Simulation summary

When ordered In$_{0.75}$Al$_{0.25}$N in #156 is calculated with PBEsol, the lattice constant a is 3.419 Å, the lattice constant c is 11.17 Å, the density is 6.276 g/cm³ and the mean distance to the nearest neighbour is 2.048 Å.
When IrCoNiSi$_{6}$ in #107 (-1.5% biaxial strain in the (001) plane) is calculated with PBE, the lattice constant a is 3.811 Å, the lattice constant c is 17.15 Å, the density is 6.378 g/cm³, the mean distance to the nearest neighbour is 2.348 Å, the shortest distance from Co to its first shell of neighbours is 2.310 Å and the longest distance from Co to its first shell of neighbours is 2.344 Å.
When NaLaHf$_{2}$O$_{6}$ in #38 (at 2 GPa) is calculated with PBE, the lattice constant a is 8.250 Å, the lattice constant b is 5.745 Å, the lattice constant c is 5.799 Å, the density is 7.430 g/cm³, the mean distance to the nearest neighbour is 2.139 Å and the shortest distance from Na to its first shell of neighbours is 2.518 Å.
When TiVO4 in Cmmm (-1.2% biaxial strain in the (100) plane) is calculated with PBEsol, the lattice constant a is 6.469 Å, the lattice constant b is 6.424 Å, the lattice constant c is 2.842 Å, the density is 4.578 g/cm³, the mean distance to the nearest neighbour is 1.908 Å and the shortest distance from V to its first shell of neighbours is 1.892 Å.
We ran PBEsol on CaZrSi$_{2}$ in #38 (+2% biaxial strain in the (001) plane) and found that its lattice constant a is 3.798 Å, its lattice constant b is 4.132 Å, its lattice constant c is 10.23 Å, its density is 3.879 g/cm³, its mean distance to the nearest neighbour is 2.649 Å and its shortest distance from Zr to its first shell of neighbours is 2.858 Å.
We ran PBE on ordered Si$_{1.5}$Ge$_{0.5}$C in #156 and found that its lattice constant a is 3.225 Å, its lattice constant c is 8.772 Å, its density is 3.803 g/cm³ and its mean distance to the nearest neighbour is 1.983 Å.
Experimentally, LuPO4 (I41/amd) has a = 6.783, c = 5.947 Å (diffraction) and a density of 6.53 g/cm³. When xenotime-type lutetium phosphate is calculated with PBEsol, the lattice constant a is 6.795 Å, the lattice constant c is 5.952 Å, the density is 6.524 g/cm³ and the mean distance to the nearest neighbour is 1.665 Å.
When unstrained SnF4 (I4/mmm) is measured, the density is 4.78 g/cm³ (292 K). When unstrained SnF4 (tetragonal, I4/mmm) is measured, a = 4.05, c = 7.93 Å. When SnF4 in I4/mmm (-1.6% biaxial strain in the (001) plane) is calculated with r2SCAN+D3(BJ), the lattice constant a is 4.007 Å, the lattice constant c is 7.708 Å, the density is 5.224 g/cm³, the mean distance to the nearest neighbour is 1.943 Å, the longest distance from F to its first shell of neighbours is 2.004 Å and the strain normal to the (001) plane is 0.087 %.
We ran PBEsol on CoPdSi$_{2}$ in #123 and found that its lattice constant a is 2.812 Å, its lattice constant c is 6.151 Å, its density is 7.564 g/cm³ and its mean distance to the nearest neighbour is 2.461 Å.
In experiments on PbS (Fm-3m), a = 5.936 Å (cubic, 299 K) and the density is 7.58 g/cm³ (galena). When rock-salt lead sulfide is calculated with r²SCAN, the lattice constant a is 5.975 Å, the density is 7.451 g/cm³ and the mean distance to the nearest neighbour is 2.987 Å.
When Bi7As3 in Cm (-3% biaxial strain in the (010) plane) is calculated with PBE, the lattice constant a is 8.162 Å, the lattice constant b is 4.432 Å, the lattice constant c is 17.40 Å, the density is 8.945 g/cm³, the mean distance to the nearest neighbour is 2.860 Å and the shortest distance from Bi to its first shell of neighbours is 2.792 Å.
When Mn$_{3}$Sn in #194 (+0.5% biaxial strain in the (0001) plane) is calculated with PBEsol, the lattice constant a is 5.394 Å, the lattice constant c is 4.237 Å, the density is 8.820 g/cm³, the mean distance to the nearest neighbour is 2.501 Å, the shortest distance from Mn to its first shell of neighbours is 2.435 Å and the longest distance from Mn to its first shell of neighbours is 2.960 Å.